Computed values

According to r²SCAN, Sc2Te3 [P-1, no. 2] has a lattice constant a of 7.181 Å, a lattice constant b of 7.181 Å and a lattice constant c of 13.82 Å.
According to r²SCAN+rVV10, SnI2 [C2/m, no. 12] has a lattice constant a of 14.23 Å, a lattice constant b of 4.447 Å, a lattice constant c of 10.92 Å, a density of 5.376 g/cm³, a mean distance to the nearest neighbour of 3.095 Å and a β of the conventional cell of 92.15 °. As measured, it has a = 14.17, b = 4.535 Å (X-ray diffraction, on the paper's own axes) and a density of 5.285 g/cm³.
According to r²SCAN, a Ga substitutional on Zn in Zn2HfMg [Fm-3m, no. 225] (1 of 16 replaced) has a lattice constant a of 6.502 Å, a mean distance from the doped site to its 8 nearest neighbours of 2.828 Å and a change in volume per atom of 0.298 %.
At the HSE level, Rb3TeF [Pm-3m, no. 221] shows a lattice constant a of 5.558 Å, a density of 3.899 g/cm³, a mean distance to the nearest neighbour of 3.009 Å and a mean distance from Te to its 12 nearest neighbours of 3.930 Å.
According to r²SCAN, a F substitutional on O (5-fold site) in CrLiRbO4 [P31c, no. 159] (1 of 24 replaced) has a lattice constant a of 5.383 Å, a lattice constant c of 9.164 Å, a mean distance from the doped site to its nearest neighbour of 1.822 Å and a change in volume per atom of 0.414 %.
At the r²SCAN level, a Ca substitutional on Mg (site 2 of 2) in V2Mg3O8 [Cmce, no. 64] (1 of 6 replaced) shows a lattice constant a of 6.157 Å, a lattice constant b of 11.62 Å, a lattice constant c of 8.341 Å, a mean distance from the doped site to its 6 nearest neighbours of 2.275 Å and a change in volume per atom of 4.332 %.
At the r²SCAN level, In substituting for Ga in Ir3Ga2Al [P4/mmm] (1 in 8) shows a lattice constant a of 2.977 Å, a lattice constant c of 9.457 Å, a mean distance from the doped site to its 8 nearest neighbours of 2.722 Å and a change in volume per atom of 1.953 %.
At the HSE level, Ruddlesden-Popper HfSr2O4 [I4/mmm, no. 139] shows a lattice constant a of 4.079 Å, a lattice constant c of 12.73 Å, a density of 6.551 g/cm³, a mean distance to the nearest neighbour of 2.156 Å and a mean distance from Hf to its 6 nearest neighbours of 2.054 Å.
According to r²SCAN, a Cu substitutional on Ag in InAgBa4 [P4/mmm, no. 123] (1 of 4 replaced) has a lattice constant a of 4.187 Å, a lattice constant c of 15.76 Å, a mean distance from the doped site to its 8 nearest neighbours of 3.483 Å and a change in volume per atom of -0.833 %.
At the r²SCAN level, a C substitutional on O in Pt3NaO4 [Pm-3n, no. 223] (1 of 16 replaced) shows a lattice constant a of 5.709 Å, a mean distance from the doped site to its 3 nearest neighbours of 1.910 Å and a change in volume per atom of 0.476 %.
According to r²SCAN+D3(BJ), NbTiSe [P4/nmm, no. 129] has a lattice constant a of 3.345 Å and a lattice constant c of 9.805 Å.
According to r²SCAN, Ir3Sc5 [P63/mcm, no. 193] has a lattice constant a of 7.873 Å and a lattice constant c of 5.682 Å.
According to r²SCAN, Mg2LaZn3 [P6/mmm] has a lattice constant a of 5.626 Å and a lattice constant c of 4.450 Å.
According to r²SCAN, NbTaCN [P3m1, no. 156] has a lattice constant a of 2.999 Å, a lattice constant c of 5.734 Å, a density of 11.15 g/cm³, a mean distance to the nearest neighbour of 2.239 Å and a shortest distance between two atoms of 2.232 Å.
At the r²SCAN level, a Mg substitutional on Ti in cubic TiSrO3 [Pm-3m, no. 221] (1 of 7 replaced) shows a lattice constant a of 3.930 Å, a mean distance from the doped site to its 6 nearest neighbours of 2.030 Å and a change in volume per atom of 1.310 %.
At the r²SCAN level, a Ga substitutional on Cu in Al2CuNiPt2Ti2 [P-4m2, no. 115] (1 of 4 replaced) shows a lattice constant a of 4.324 Å, a lattice constant c of 6.084 Å, a mean distance from the doped site to its 8 nearest neighbours of 2.698 Å and a change in volume per atom of 0.855 %.
At the r²SCAN level, ordered ScAs0.5Sb0.5 [R-3m, no. 166] shows a lattice constant a of 4.000 Å and a lattice constant c of 19.88 Å.
At the HSE level, a Pb substitutional on Si in wadsleyite (Mg2SiO4) [Imma, no. 74] (1 of 8 replaced) shows a lattice constant a of 5.754 Å, a lattice constant b of 11.59 Å, a lattice constant c of 8.322 Å, a mean distance from the doped site to its 4 nearest neighbours of 2.019 Å and a change in volume per atom of 3.145 %.
According to r²SCAN, PbIn9Zr4Mg2 [Cm, no. 8] (near pair) has a lattice constant a of 12.62 Å, a lattice constant b of 8.908 Å, a lattice constant c of 12.67 Å and a shortest distance between the two Pb atoms of 3.224 Å.
According to GGA-PBEsol, a Nb substitutional on Hf (site 2 of 4) in Hf4N3 [R3m, no. 160] (1 of 16 replaced) has a lattice constant a of 3.159 Å, a lattice constant c of 31.30 Å, a mean distance from the doped site to its 3 nearest neighbours of 2.197 Å and a change in volume per atom of -0.752 %.
At the r²SCAN level, Ga substituting for Zn in BeZn3Se4 [P-43m] (1 in 12) shows a lattice constant a of 5.567 Å, a mean distance from the doped site to its 4 nearest neighbours of 2.580 Å and a change in volume per atom of 1.488 %.
According to r²SCAN, Al2SSe2 [I41md, no. 109] has a lattice constant a of 6.983 Å and a lattice constant c of 11.22 Å.
At the HSE level, a Na substitutional on Nb in fergusonite NbLuO4 (1 of 4 replaced) shows a lattice constant a of 7.633 Å, a lattice constant b of 11.05 Å, a lattice constant c of 5.320 Å, a mean distance from the doped site to its 4 nearest neighbours of 2.225 Å and a change in volume per atom of 3.958 %.
According to r²SCAN, BiCd9Mg6Se14 [Cm, no. 8] has a lattice constant a of 14.39 Å, a lattice constant b of 12.75 Å and a lattice constant c of 10.64 Å.
According to r²SCAN, RhSrO6I [P312, no. 149] has a lattice constant a of 5.209 Å and a lattice constant c of 5.381 Å.
At the r²SCAN level, Pd9TaSb2 [P4/mmm, no. 123] shows a lattice constant a of 3.972 Å and a lattice constant c of 12.16 Å.
According to r²SCAN+rVV10, a Hg substitutional on Sb (next to 6 Te) in GeSb4STe6 [P-3m1, no. 164] (1 of 16 replaced) has a lattice constant a of 4.195 Å, a lattice constant c of 23.70 Å, a mean distance from the doped site to its 6 nearest neighbours of 3.084 Å and a change in volume per atom of -1.135 %.
According to r²SCAN, a P substitutional on O (site 1 of 4) in ordered Mg0.875Zn0.125O [Pmmm, no. 47] (1 of 16 replaced) has a lattice constant a of 3.028 Å, a lattice constant b of 6.142 Å, a lattice constant c of 8.571 Å, a mean distance from the doped site to its 6 nearest neighbours of 2.331 Å and a change in volume per atom of 7.146 %.
According to r²SCAN, an Ag substitutional on Mo in Mo3Te4 [R-3, no. 148] (1 of 12 replaced) has a lattice constant a of 10.52 Å, a lattice constant c of 11.74 Å, a mean distance from the doped site to its 9 nearest neighbours of 2.898 Å and a change in volume per atom of -0.640 %.
According to HSE, BaSrTe2 [R3m] has a lattice constant a of 4.756 Å, a lattice constant c of 24.87 Å, a density of 4.911 g/cm³, a mean distance to the nearest neighbour of 3.396 Å and a shortest distance between two atoms of 3.354 Å.
According to GGA-PBEsol, an Al substitutional on Pt in L12 Pt3Cr (1 of 24 replaced) has a lattice constant a of 3.861 Å, a mean distance from the doped site to its 12 nearest neighbours of 2.707 Å and a change in volume per atom of -0.074 %.
According to GGA-PBEsol, a Si substitutional on Ga (site 5 of 6) in AlGa6Sb7 [P1, no. 1] (1 of 12 replaced) has a lattice constant a of 4.356 Å, a lattice constant b of 9.651 Å, a lattice constant c of 10.60 Å, a mean distance from the doped site to its 4 nearest neighbours of 2.626 Å and a change in volume per atom of 0.760 %.